TbMgB5O10 (P21/c)
functional: r2SCAN, at 300 K with vibrations
volume at 300 K with vibrations by r2SCAN: 9.00 Å³ per atom

Zn2In3 (I-43d)
functional: r2SCAN
net moment: 0.00 μB per atom

TiNbRu2 (Fm-3m), (331) face
functional: r2SCAN
work function: 4.02 eV

BaPdC2 (P41)
functional: r2SCAN+rVV10
net moment: 0.00 μB per atom

zinc tantalate (Imm2)
functional: r2SCANh
volume: 12.0 Å³ per atom
expt.: ZnTa2O6 (Pbcn): volume = 11.32 Å³/atom (diffraction)

ZnIn2TeS3 (P2/m)
functional: ensemble Monte Carlo (on r2SCAN's valleys corrected by HSE06)
fall of the electrons' velocity between the field of its maximum and twice that field: 20 %
maximum drift velocity of electrons: 1.07 10⁷ cm/s
field at which electrons reach 90% of their maximum velocity: 38 kV/cm
electron mobility along the field by Monte Carlo: 370 cm²/(V s)
field at the electrons' peak velocity: 56 kV/cm
mean energy of electrons at 100 kV/cm: 0.218 eV

chalcopyrite magnesium silicon arsenide (I-42d)
functional: r2SCAN
mean linear thermal expansion at 300 K in the full quasi-harmonic approximation by r2SCAN: 5.1 10⁻⁶/K
share of the positive part of the expansion at 300 K that modes with a negative Grüneisen parameter cancel, by r2SCAN: 21 %
lowest thermal expansion in any direction at 300 K by r2SCAN: -2.8 10⁻⁶/K
highest thermal expansion in any direction at 300 K by r2SCAN: 8.9 10⁻⁶/K
thermal expansion along the least expanding axis at 300 K by r2SCAN: -2.8 10⁻⁶/K

thallium(I) sulfide (P-3m1)
functional: vdW-DF-cx
net moment: 0.00 μB per atom

LuAlGeO5 (Pbam), temperature: 300
functional: r2SCAN
lattice thermal conductivity in its best direction at 300 K by the Boltzmann equation in r2SCAN: 8.63 W/(m K)
mean lattice thermal conductivity with one isotope of each element at 300 K by the Boltzmann equation in r2SCAN: 8.05 W/(m K)
share of the heat-carrying phonons' scattering that is by four-phonon collisions at 300 K by the Boltzmann equation in r2SCAN: 3.8 %
free path beyond which half of the heat is carried at 300 K by the Boltzmann equation in r2SCAN: 68.6 nm
lattice thermal conductivity along a at 300 K by the Boltzmann equation in r2SCAN: 6.79 W/(m K)
lattice thermal conductivity along b at 300 K by the Boltzmann equation in r2SCAN: 8.63 W/(m K)

InAl4P5 (I-4)
functional: r2SCAN+rVV10
mean linear thermal expansion at 300 K in the full quasi-harmonic approximation by r2SCAN: 3.5 10⁻⁶/K
share of the positive part of the expansion at 300 K that modes with a negative Grüneisen parameter cancel, by r2SCAN with dispersion forces: 24 %
thermoelastic relaxation strength at 300 K by r2SCAN with dispersion forces: 1.76 parts per thousand

yttrium oxyselenide (P63/mmc)
functional: r2SCAN+rVV10
energy of formation: -3.47 eV per atom

Cu4B4TeSe7 (P1)
functional: HSE06
calculated band gap: 2.52 eV

LiMg2SbP (Immm)
functional: rev-vdW-DF2
net moment: 0.00 μB per atom

Rb3Cu5Se5 (C2221), (101) face
functional: r2SCAN+rVV10
surface energy: 0.30 J/m²

Ga2Al3SeI9 (P1)
functional: HSE06
calculated band gap: 4.01 eV

Hg2AuPO4 (Pbam)
functional: HSE06
calculated band gap: 2.03 eV

Sn4O7F (Imm2)
functional: r2SCAN
volume: 12.8 Å³ per atom

ScMn2Co4Ga (P4/mmm), (113) surface
functional: r2SCAN
surface energy: 1.91 J/m²

BaSrAuAs (F-43m)
functional: r2SCAN+rVV10
bulk modulus: 45 GPa

Gd2Fe3Ni7 (C2/m)
functional: r2SCAN
largest atomic moment: 7.20 μB
magnetisation: 0.23 T
size of the spin polarisation at Fermi level: 54 %
lead of parallel spins over the best other order: -40 meV per magnetic atom

TlLa2NbMo2O12 (P-1), temperature: 300
functional: r2SCAN
lattice thermal conductivity along c at 300 K by the Boltzmann equation in r2SCAN: 0.71 W/(m K)

InGa2SnO6 (Pnnm)
functional: r2SCAN
net moment: 0.00 μB per atom

Ba5In4Sb6 (Pmmn)
functional: r2SCAN+rVV10
static permittivity: 19.0

3R-copper scandium oxide
functional: r2SCAN
Fröhlich coupling α of the electrons: 1.31
binding of the electrons' large polaron: 90.2 meV
mass of the electrons' large polaron: 0.952 mₑ
Fröhlich coupling α of the holes: 2.23
binding of the holes' large polaron: 155.0 meV
mean energy of the longitudinal polar phonons: 67 meV

BiAsO3 (P21/c)
functional: r2SCAN
electronic permittivity by r2SCAN: 4.72

ScZr3Ru4 (Im-3m), spin-orbit: if heavy
functional: phonons alone in r2SCAN, at 300 K
phonon-limited resistivity at 300 K in r2SCAN, with any correction for spin-orbit coupling: 3.87 μΩ cm
mean free path of electrons at 300 K in r2SCAN, with any correction for spin-orbit coupling: 41.4 nm

Ca2LaIr (Pnma)
functional: r2SCAN
density: 5.55 g/cm³
energy above competing phases: 19 meV/atom
cohesive energy: 4.23 eV/atom
states at Fermi level: 0.58 per eV per atom

MgSb2O4 (P42/mbc), temperature: 300
functional: Boltzmann equation in r2SCAN
mean lattice thermal conductivity at 300 K by the Boltzmann equation in r2SCAN: 4.30 W/(m K)
lattice thermal conductivity in its worst direction at 300 K by the Boltzmann equation in r2SCAN: 3.43 W/(m K)
ratio of the best direction's lattice thermal conductivity to the worst's at 300 K by the Boltzmann equation in r2SCAN: 1.77
mean width of the phonons, as a share of their frequency, at 300 K by the Boltzmann equation in r2SCAN: 1.70 %
share of the lattice thermal conductivity that is tunnelling between modes at 300 K by the Boltzmann equation in r2SCAN: 7.00 %

Y4Cr2NbSbO14 (C2/m)
functional: r2SCAN+U, at 300 K with vibrations
volume at 300 K with vibrations by r2SCAN+U: 12.19 Å³ per atom

Sr2CuBi (Fm-3m), temperature: 300, carriers: electrons, doping: 19
functional: r2SCAN
mobility of electrons at 300 K by AMSET along the second-best axis: 908 cm²/(V s)
share of polar phonons in the pure crystal's scattering of electrons at 300 K: 87 %
rate at which polar phonons scatter electrons in the pure crystal at 300 K: 10.5 per ps
mobility with 10¹⁹ electrons per cm³ at 300 K by AMSET: 687 cm²/(V s)
conductivity with 10¹⁹ electrons per cm³ at 300 K by AMSET: 1103 S/cm
electrons' deformation potential: 3.1 eV

HfTiSi (P-62m)
functional: r2SCAN
phonon-limited resistivity at 300 K along the best direction: 13.41 μΩ cm
ratio of the highest to the lowest resistivity by direction: 4.35
phonon-limited resistivity at 77 K by Ziman's formula in r2SCAN: 3.08 μΩ cm
rise of the phonon-limited resistivity with temperature at 300 K in r2SCAN: 0.396 % per K
Drude lifetime of the electrons at 300 K in r2SCAN: 22.3 fs
plasma energy in r2SCAN: 2.82 eV

Ta3N (Immm), (101) face
functional: r2SCAN+rVV10
surface energy: 2.94 J/m²